Computed values

When AgCrHfS<sub>4</sub> [P2/m, No. 10] is calculated with HSE03, the calculated band gap is 0.96 eV. When B<sub>7</sub>N<sub>8</sub>Sb [Amm2, No. 38] is calculated with GFN1-xTB (tight binding), the volume is 10.5 Å³ per atom. We ran PET-MAD-S 1.6 (machine-learned potential) on MoO<sub>9</sub>Re<sub>2</sub> [P4/mmm, No. 123] ((001)-plane biaxial strain: +2.4%) and found that its volume is 13.9 Å³ per atom. In experiments on Ba2YNbO6 (Fm-3m), the highest zone-centre phonon is 806 cm⁻¹ (powder, Raman). When Ba2YNbO6 [Fm-3m] is calculated with GGA-PBEsol (remark: without LO-TO splitting), the top optical phonon is 805 cm⁻¹. We ran GGA-PBE on GeC [R-3m] (remark: without LO-TO splitting) and found that its top optical phonon is 921 cm⁻¹. We ran r2SCAN+rVV10 on MoN<sub>2</sub>Zr [P-6m2, No. 187] ((10-10)-plane biaxial strain: -2%) and found that its density of states within about 0.2 eV of the Fermi level is 0.436 states/eV per atom. In experiments on NiAl (Pm-3m), the Poisson's ratio is 0.313 (298 K). When NiAl [R-3m] (started as CuPt type) is calculated with GGA-PBE, the elastic constant C13 is 85.02 GPa, the elastic constant C33 is 323.3 GPa, the elastic constant C44 is 62.93 GPa, the Poisson's ratio (Hill average) is 0.313, the longitudinal speed of sound in a polycrystal is 6.300 km/s and the transverse speed of sound in a polycrystal is 3.286 km/s. We ran GGA-PBEsol on ordered In<sub>0.25</sub>Ga<sub>0.25</sub>Al<sub>0.5</sub>As<sub>0.5</sub>Sb<sub>0.5</sub> [Cc, No. 9] (remark: doubtful: it includes the strain energy of another functional's geometry) and found that its energy of formation is -0.21 eV per atom. When NbO<sub>5</sub>W [I4mm, No. 107] is calculated with GGA-PBEsol, the energy of formation is -2.25 eV per atom. When Al<sub>4</sub>As<sub>7</sub>Ga<sub>3</sub> [R3m, No. 160] (R3m site ordering, fraction of unlike pairs = 14%) is calculated with GGA-PBE, the energy of formation is -0.43 eV per atom. When CaO<sub>6</sub>PbSnTi [F-43m, No. 216] is calculated with GGA-PBE (remark: doubtful), the hole mass (harmonic mean over directions) is 1.343 m_e. We ran PET-MAD-S 1.6+D3(BJ) (machine-learned potential) on CaF<sub>4</sub>Mg [Cmc2<sub>1</sub>, No. 36] and found that its energy of formation is -4.04 eV per atom. When Ga<sub>4</sub>NP<sub>3</sub> [P-4m2, No. 115] (shear strain of +6.75% between the [100] and [001] directions) is calculated with r²SCAN, the calculated band gap is 0.79 eV. When CHfN<sub>2</sub>Zr<sub>2</sub> [P3m1, No. 156] is calculated with SevenNet-l3i5 (machine-learned potential) (remark: without LO-TO splitting), the top optical phonon is 571 cm⁻¹. When In<sub>2</sub>Pd [R3m, No. 160] is calculated with SevenNet-0 (machine-learned potential), the elastic constant C11 is 72.67 GPa, the elastic constant C12 is 77.26 GPa, the elastic constant C13 is 78.39 GPa, the elastic constant C33 is 123.8 GPa and the elastic constant C44 is 5.17 GPa. Measurements on La2O3 (C-form, Ia-3) find an optical gap of 5.6 eV (film, onset of strong absorption, UV absorption edge). When hexagonal La2O3 [P-3m1] (+2.25% biaxial strain in the (0001) plane, other dimensions held) is calculated with DFT-LDA, the calculated smallest direct gap is 3.829 eV. When MoS<sub>8</sub>SnZr<sub>2</sub> [P2/m, No. 10] is calculated with rVV10, the volume is 22.7 Å³ per atom. We ran GGA-PBE on NbO<sub>8</sub>Ti<sub>3</sub> [C2/m, No. 12] and found that its shortest distance from Nb to its first shell of neighbours is 1.999 Å and its longest distance from Nb to its first shell of neighbours is 2.021 Å. When gray antimony (Sb) (-0.75% strain applied along the [0001] axis) is calculated with GGA-PBE, the mean transverse strain is 0.135 %. When alpha-BeCl<sub>2</sub> [Ibam, No. 72] ((100)-plane biaxial strain: +2%) is calculated with MACE-MPA-0+D3(BJ) (machine-learned potential), the energy relative to the unstrained cell is 2.357 meV/atom and the mean in-plane stress, positive in tension is 0.786 GPa. When vacancy-ordered double perovskite Br<sub>6</sub>Rb<sub>2</sub>Se is calculated with HSE06@PBE, the calculated smallest direct gap is 2.867 eV. When ordered CdSe<sub>0.5</sub>S<sub>0.5</sub> [P6<sub>3</sub>mc, No. 186] is calculated with GGA-PBE, the volume is 28.1 Å³ per atom. We ran rigid-ion Morse (force field) on ordered Ge<sub>0.5</sub>Si<sub>0.5</sub>O<sub>2</sub> [I4<sub>1</sub>md, No. 109] (+2.25% strain applied along the [001] axis) and found that its volume is 9.0 Å³ per atom. When WMo3N4 [P-6m2] (-3% uniaxial strain along [0001]) is calculated with MACE-MPA-0 (machine-learned potential), the volume is 9.8 Å³ per atom. We ran DFT-LDA on BrC<sub>2</sub>Y<sub>3</sub> [P-3m1, No. 164] ((0001)-plane biaxial strain: +0.75%) and found that its volume is 18.7 Å³ per atom. When Li2BiSbO6 [R3] is calculated with MACE-MPA-0 (machine-learned potential) (remark: without LO-TO splitting), the top optical phonon is 579 cm⁻¹. We ran GGA-PBE on a 2D sheet of Br<sub>6</sub>Cu<sub>2</sub>Mn and found that its electron affinity is 5.91 eV. We ran GGA-PBEsol on Sc2AlN3 [P-3m1] (remark: doubtful: the gap is so narrow that the bands may be inverted) and found that its hole mass (harmonic mean over directions) is 0.437 m_e. When Fe<sub>5</sub>Ni<sub>3</sub> [Cmmm, No. 65] is calculated with LAK, the density of states within about 0.2 eV of the Fermi level is 0.567 states/eV per atom, the spin polarisation near the Fermi level is -57.22 % and the largest spin moment on one atom is 3.035 μB. We ran DFT-LDA on HgPbS<sub>2</sub> [I4/mcm, No. 140] and found that its energy of formation is -0.31 eV per atom. We ran GGA-PBE on ordered Zr<sub>0.5</sub>Ti<sub>0.5</sub>O<sub>2</sub> [P2<sub>1</sub>, No. 4] (remark: doubtful) and found that its hole mass (harmonic mean over directions) is 3.279 m_e. As measured, Ga0.5In0.5As (alloy, F-43m) has a band gap of 0.81 eV. When InGaAs2 [P3m1] is calculated with PBE0, the calculated smallest direct gap is 1.002 eV.